crystal & space group & case & theory & remark & result & observed \\
\hline
monoclinic C$_2$H$_4$Sb$_4$ & Cc & - & rVV10 & without LO-TO splitting & top zone-centre optical mode 2945 cm-1 & - \\
Cd2SnGeBi4 & Ama2 & - & AM05 & doubtful: it includes the strain energy of another functional's geometry & E$_{form}$ 0.20 eV/atom & - \\
pyrite-type GeN$_2$ & - & uniaxial strain ε = -1% along [111] & PBEsol & - & cell volume per atom 8.5 Å^3/atom & - \\
monoclinic ZnHg$_2$Mg$_3$Te$_6$ & Cm & in the Cd$_3$Hg$_2$ZnTe$_6$ lattice & PBEsol & - & calculated band-gap energy 0.85 eV & - \\
cubic CuUBa$_2$S$_6$ & Fm$\bar{3}$m & - & PBEsol & - & frequency of the lowest Γ-point optical mode (negative values denote imaginary frequencies) -72.17 cm-1 & - \\
cubic CoV$_3$ & Pm$\bar{3}$n & -1% (110) biaxial strain & r2SCAN & - & D(E) averaged from about 0.2 eV below to about 0.2 eV above E$_F$ 0.642 states/eV per atom; energy relative to the unstrained structure 3.190 meV atom⁻¹; mean in-plane stress σ$_∥$ (positive = tensile) -4.259 GPa & - \\
rhombohedral ErOF & - & - & r²SCAN+SOC & - & max. atomic spin moment m$_s$ 2.859 μB; maximum absolute local orbital moment 0.939 μB & - \\
orthorhombic ordered Si$_{1.5}$Ge$_{0.5}$C & C222 & pressurized to 6 GPa & LDA & - & D(E) averaged from about 0.4 eV below to about 0.4 eV above E$_F$ 0.108 states/eV per atom & - \\
tetragonal In$_2$Pt$_5$Sc & I4/mmm & - & r2SCAN & - & E$_{form}$ -0.77 eV/atom & - \\
tetragonal ZnMnSrAs & P4/nmm & - & MACE-MPA-0 (machine-learned potential) & - & cell volume per atom 21.0 Å^3/atom & - \\
hexagonal BSe & P6$_3$/mmc & - & rev-vdW-DF2 & - & D(E) averaged from about 0.2 eV below to about 0.2 eV above E$_F$ 0.194 states/eV per atom; mean carrier speed at the Fermi energy 10.25 10⁵ m/s; VRH shear modulus G 82.26 GPa; E$_{Hill}$ 194.4 GPa; energy per atom referenced to the R3m structure 1133 meV atom⁻¹; Poisson's ratio from the Hill-averaged bulk and shear moduli 0.182 & - \\
orthorhombic PbSi$_5$ & Fmm2 & uniaxial strain ε = -3% along [100] & r2SCAN & - & lattice constant a 3.859 Å; cell length b 9.704 Å; lattice constant c 30.53 Å; crystallographic density D$_x$ 4.039 g/cm3; average nearest-neighbor distance 2.391 Å; shortest Si nearest-neighbour distance 2.331 Å & - \\
cubic AlNi$_7$ & Fm$\bar{3}$m & - & SevenNet-0 (machine-learned potential) & - & frequency of the lowest Γ-point optical mode (negative values denote imaginary frequencies) 120.1 cm-1 & - \\
trigonal ordered Ti$_{0.25}$Zr$_{0.75}$S$_{0.25}$Se$_{1.75}$ & P3m1 & - & LDA & - & D(E) averaged from about 0.4 eV below to about 0.4 eV above E$_F$ 0.244 states/eV per atom & - \\
rhombohedral In$_2$B$_3$P$_2$Sb$_3$ & R3m & - & PET-MAD-S 1.6 (machine-learned potential) & - & elastic stiffness constant C$_{11}$ 118.0 GPa; elastic stiffness constant C$_{12}$ 40.32 GPa; elastic stiffness constant C$_{13}$ 21.55 GPa; elastic stiffness constant C$_{33}$ 54.58 GPa; elastic stiffness constant C$_{44}$ -6.56 GPa & - \\
orthorhombic Cu$_3$AuSr$_4$ & Pmm2 & in the Ca$_4$AuCu$_3$ lattice & r2SCAN & - & calculated band-gap energy 0.00 eV & - \\
monoclinic PbGe$_3$Se$_6$ & Pm & applied [100]–[010] shear of +2.25% & HSE06 & - & calculated band-gap energy 0.00 eV & - \\
tetragonal Ir$_8$Ru & I4/mmm & uniaxial strain ε = -3% along [100] & r2SCAN & - & cell volume per atom 14.0 Å^3/atom & - \\
orthorhombic Zr$_3$Ge$_4$ & Cmcm & - & MACE-MPA-0 (machine-learned potential) & - & frequency of the lowest Γ-point optical mode (negative values denote imaginary frequencies) 51.86 cm-1 & - \\
trigonal InCrO$_4$ & P$\bar{3}$m1 & - & HSE06 & - & E$_{form}$ -1.41 eV/atom & - \\
rhombohedral ordered In$_2$S$_{0.5}$Se$_{1.5}$Te & R3m & in the Sb$_4$SSe$_3$Te$_2$ lattice & vdW-DF-cx & - & calculated band-gap energy 0.00 eV & - \\
monoclinic C$_4$Cl$_6$ & C2/m & pressurized to 1.5 GPa & r2SCAN & - & calculated lowest direct band-gap energy E$_{dir}$ 4.591 eV & - \\
C4H6O2Te2 & P-1 & - & r²SCAN+rVV10 & - & calculated band-gap energy 1.22 eV & - \\
orthorhombic W$_3$TaSe$_8$ & Imm2 & - & r²SCAN+D3(BJ) & - & E$_{form}$ -0.68 eV/atom & - \\
monoclinic Ni$_4$MnCo & Pm & - & r2SCAN & - & cell volume per atom 11.1 Å^3/atom & - \\
C3H5N3O4 & Cc & at 1.5 GPa & r²SCAN+D3(BJ) & without LO-TO splitting & top zone-centre optical mode 3348 cm-1 & C3H5N3O4 (Cc) at ambient pressure: highest zone-centre phonon 3142 cm⁻¹ (infrared) \\
1T-PdSe$_2$ & P$\bar{3}$m1 & uniaxial strain ε = -1.2% along [0001] & HSE12s & - & calculated band-gap energy 0.00 eV & PdSe2 (orthorhombic, Pbca): band gap 0.4 eV (polycrystal, thermal gap, p-type) \\
Cs2IrF6 & Fm-3m & - & LDA & doubtful: it includes the strain energy of another functional's geometry & E$_{form}$ -2.50 eV/atom & - \\
orthorhombic PtNi$_5$Co$_4$ & Amm2 & applied [100]–[001] shear of +1.8% & PBEsol & - & calculated band-gap energy 0.00 eV & - \\
rhombohedral VCr$_2$CdO$_6$ & R3 & R3 site ordering, fraction of unlike pairs = 100% & r²SCAN+rVV10 & doubtful: the run may have ended in a false, metastable or unconverged electronic or spin state & D(E) averaged from about 0.4 eV below to about 0.4 eV above E$_F$ 0.277 states/eV per atom & - \\
tetragonal SnPb$_4$Se$_3$Te$_2$ & I4mm & -2% (001) biaxial strain & HSE06 & - & calculated lowest direct band-gap energy E$_{dir}$ 0.646 eV; energy relative to the unstrained structure 9.650 meV atom⁻¹; mean in-plane stress σ$_∥$ (positive = tensile) -2.651 GPa & - \\
orthorhombic GaAgSe$_2$ & Ibam & - & HSE06 & doubtful: it relaxed to a cell whose proportions differ from the given one's by over 8% & average electron effective mass 0.21 m_e & - \\